Simulation summary

antiperovskite MgCNi3, (001)-plane biaxial strain: -0.8% by SevenNet-0 (machine-learned potential) -> V/N 11.0 Å^3/atom
trigonal GeSiC (No. 156) by PET-MAD-S 1.6 (machine-learned potential) -> V/N 16.2 Å^3/atom
rhombohedral Mn3FeSi4 (No. 146) by GGA-PBE -> V/N 11.5 Å^3/atom
SnSi3CGe3 (Cm), +1% biaxial strain in the (100) plane by GGA-PBEsol -> V/N 20.0 Å^3/atom
YbC6 (P63/mmc), -2.25% biaxial strain in the (0001) plane by GGA-PBEsol (remark: doubtful) -> V/N 9.8 Å^3/atom
cubic BaZrO3 (Pm-3m), -2.4% uniaxial strain along [110] by SevenNet-0 (machine-learned potential) -> V/N 15.2 Å^3/atom [experiment: unstrained BaZrO3 (Pm-3m): volume = 14.73 Å³/atom (diffraction)]
hexagonal MnPtGa (No. 194), ferromagnetic by r²SCAN -> V/N 15.1 Å^3/atom [experiment: MnPtGa (P63/mmc): volume = 15.08 Å³/atom (diffraction)]
Mn2SSe (R-3m), +3% biaxial strain in the (0001) plane by GGA-PBE -> V/N 18.8 Å^3/atom
orthorhombic HfZrTi2O8 (No. 44), (001)-plane biaxial strain: +1.6% by GGA-PBEsol -> V/N 11.7 Å^3/atom
sinoite (Si2N2O), (001)-plane biaxial strain: -1% by MACE-MPA-0 (machine-learned potential) -> V/N 12.0 Å^3/atom [experiment: unstrained Si2N2O (Cmc21): volume = 11.82 Å³/atom (diffraction)]
trigonal Cu2TeSe (No. 156) by GGA-PBEsol -> V/N 20.9 Å^3/atom
cubic ZnO (No. 216), ε_[111] = -3%, uniaxial by PET-OMat-S (machine-learned potential) -> V/N 12.2 Å^3/atom [experiment: unstrained ZnO (P63mc): volume = 11.90 Å³/atom (293 K, diffraction)]
orthorhombic Al4HfTiO10 (No. 38), (001)-plane biaxial strain: -1.2% by MACE-MPA-0+D3(BJ) (machine-learned potential) -> V/N 10.5 Å^3/atom
orthorhombic LaCu4Ni (No. 65), (001)-plane biaxial strain: -1% by CHGNet 0.3.0 (machine-learned potential) -> V/N 15.2 Å^3/atom
trigonal SnHfSi2O8 (No. 156) by GGA-PBEsol -> V/N 22.1 Å^3/atom
cubic Ga4C (No. 215) by PET-OMAD-S (machine-learned potential) -> V/N 15.5 Å^3/atom
hexagonal YSc (No. 187), (0001)-plane biaxial strain: +2.4% by PET-MAD-S 1.6 (machine-learned potential) -> V/N 30.3 Å^3/atom
tetragonal Pb2SnHfO6 (No. 123) by GGA-PBEsol -> V/N 13.7 Å^3/atom
monoclinic AlGa2N3 (No. 9), ε_[100] = -1%, uniaxial by GGA-PBEsol -> V/N 11.0 Å^3/atom
tetragonal In2GaSb3 (No. 119) by PBE+D3(BJ) -> V/N 33.3 Å^3/atom
PdNiCu2Sn4 (P-3m1) by GGA-PBEsol -> V/N 18.2 Å^3/atom
NiAs-type CrTe by GGA-PBE (remark: not the ground state) -> V/N 22.2 Å^3/atom [experiment: volume = 21.31 Å³/atom (diffraction)]
hexagonal SrTiO3 (No. 194), ε_[1-100] = +2%, uniaxial by r²SCAN -> V/N 12.4 Å^3/atom [experiment: unstrained SrTiO3 (Pm-3m): volume = 11.85 Å³/atom (diffraction)]
orthorhombic ZrO2 (No. 29) by SevenNet-l3i5 (machine-learned potential) -> V/N 11.8 Å^3/atom [experiment: volume = 11.28 Å³/atom (diffraction)]